{"formula": "monoclinic BaCuLaO4", "sg": "C2/m", "xc": "DFT-r2SCAN", "formation energy [eV per atom]": -2.45}
{"formula": "monoclinic Cs2S3Si", "sg": "C2/m", "xc": "r²SCAN+rVV10", "net magnetic moment [μB per atom]": 0.00}
{"formula": "tetragonal BaMg2Si2", "sg": "I4/mmm", "case": "(101)-oriented surface", "xc": "DFT-PBE", "surface energy [J/m²]": 0.79}
{"formula": "rhombohedral Ba2C6Cs2Mg3O18", "sg": "R-3", "case": "(0001)-oriented surface", "xc": "r²SCAN+rVV10", "semilocal ionisation energy [eV]": 2.52, "semilocal electron affinity [eV]": -1.68}
{"formula": "GeO", "sg": "P21/c", "case": "(100) surface", "xc": "r²SCAN+rVV10", "semilocal ionisation energy [eV]": 5.34, "semilocal electron affinity [eV]": 3.31}
{"formula": "cubic Cs2F6Pt", "sg": "Fm-3m", "xc": "PBE0", "calculated least direct gap [eV]": 5.95, "density [g/cm³]": 4.90}
{"formula": "tetragonal CN4Ti8", "sg": "P-4m2", "case": "He_i", "xc": "DFT-r2SCAN", "binding energy of one added He atom [eV]": -3.20, "volume that one added He atom takes up [Å³]": 3.7, "change of the cell's net moment with one He atom added [μB]": 0.80}
{"formula": "ZrPtGa", "sg": "Pnma", "xc": "DFT-r2SCAN", "volume [Å³ per atom]": 17.2}
{"formula": "hydrogen in rhodium with 10 ppm added iridium under an applied −1.5 GPa at 175 °C", "xc": "DFT-PBE", "remark": "positive pressure is hydrostatic tension", "migration barrier [eV]": 0.493, "trap's binding energy [eV]": -0.0128}
{"formula": "tetragonal HfKLaO4", "sg": "P-421m", "xc": "DFT-HSE06", "calculated least direct gap [eV]": 5.61}
{"formula": "CsAlO2", "sg": "Fd-3m", "xc": "DD-r²SCANH with spin-orbit coupling", "excess of the least direct gap over the band gap by DD-r2SCANH [eV]": 0.00}
{"formula": "orthorhombic BLaS3", "sg": "Pna21", "xc": "DFT-HSE06", "calculated least direct gap [eV]": 3.49, "experimental value": "band gap 3.18 eV"}
{"formula": "C-doped h-BN with C replacing B at (-2,0) and (0,0) and N at (-1,-1) and (0,-1)", "xc": "r²SCAN Berry phase and orbital centroids", "Stark dipole [D]": 21.0}
{"formula": "trigonal CuNiSb2", "sg": "P-3m1", "xc": "DFT-PBE", "volume [Å³ per atom]": 18.8, "experimental value": "volume 18.26 Å³/atom (diffraction)"}
{"formula": "YRh3B2", "sg": "P6/mmm", "xc": "DFT-r2SCAN", "volume [Å³ per atom]": 13.1}
{"formula": "cubic double perovskite AlNbO6Sr2", "xc": "evGW0", "calculated band gap [eV]": 5.43}
{"formula": "orthorhombic SeSn", "sg": "Pnma", "xc": "r²SCAN+rVV10", "exfoliation energy [meV/Å²]": 30.1, "exfoliation energy without the dispersion term [meV/Å²]": 15.0}
{"formula": "⅔ F + ⅓ H on diamond (111) at −2% strain", "xc": "r²SCAN", "ionisation potential [eV]": 6.55, "electron affinity [eV]": 2.16}
{"formula": "Bi2MgO6", "sg": "P42/mnm", "xc": "DFT-r2SCAN", "density [g/cm³]": 7.81, "energy above competing phases [meV/atom]": 14, "cohesive energy [eV/atom]": 3.98}
{"formula": "PaOs3B", "sg": "Pm-3m", "case": "(100) surface", "xc": "DFT-r2SCAN", "surface energy [J/m²]": 2.70}
{"formula": "cubic Pt2Rb", "sg": "Fd-3m", "xc": "DFT-PBE", "calculated band gap [eV]": 0.00}
{"formula": "matlockite (PbClF)", "sg": "P4/nmm", "case": "(001) surface", "xc": "r²SCAN+rVV10", "semilocal ionisation energy [eV]": 7.73, "semilocal electron affinity [eV]": 3.83}
{"formula": "tetragonal BeLiP", "sg": "P4/nmm", "xc": "DFT-r2SCAN", "formation energy [eV per atom]": -0.67}
{"formula": "LuYHg2", "sg": "Fm-3m", "xc": "DFT-r2SCAN", "formation energy [eV per atom]": -0.55}
{"formula": "rhombohedral Pd8Ra3", "sg": "R3m", "xc": "DFT-r2SCAN", "formation energy [eV per atom]": -0.38}
{"formula": "cubic ScW2", "sg": "Fd-3m", "xc": "DFT-PBEsol", "net magnetic moment [μB per atom]": 0.00}
{"formula": "cubic AsB4P3", "sg": "P-43m", "xc": "DFT-r2SCAN", "shear modulus [GPa]": 163, "Young's modulus [GPa]": 367}
{"formula": "Si: silicon with 3 B added and 2 Si removed, in charge state −1, structure 12c7f1", "xc": "PBEsol", "energy from the start [eV]": 0.84}
{"formula": "Y2PtGa", "sg": "Amm2", "case": "interstitial H", "xc": "DFT-r2SCAN", "binding energy of one added H atom [eV]": 0.57, "volume that one added H atom takes up [Å³]": -0.2, "change of the cell's net moment with one H atom added [μB]": 0.00}
{"formula": "SiO2: α-quartz with 2 H added, in charge state +2, structure 729020", "xc": "PBEsol", "energy from the start [eV]": -0.19}
{"formula": "tetragonal GaSnZr", "sg": "I4/mmm", "xc": "DFT-r2SCAN", "formation energy [eV per atom]": -0.40}
{"formula": "trigonal Lu2O2Te", "sg": "P-3m1", "xc": "DFT-r2SCAN", "formation energy [eV per atom]": -3.08}